Formula; Space group; System; Functional; Remark; Result; experiment
TaInSe2 (tantalum indium selenide); P-6m2; -; PW91; -; E_form -0.65 eV/atom; -
Li2TaSbO6; R3; under 12 GPa pressure; GW (G0W0 from PBE); -; computed smallest direct gap 5.475 eV; -
CuAu-ordered Ga2PAs; -; -; PET-OMAD-S (machine-learned potential); without LO-TO splitting; highest optical phonon frequency at Γ 340 cm-1; -
MgZnO2 (magnesium zinc oxide); R-3m; -1.5% (0001) biaxial strain; HSE06@PBE; -; computed bandgap energy 4.87 eV; MgZnO2 (alloy, P63mc): band gap 4.5 eV (film)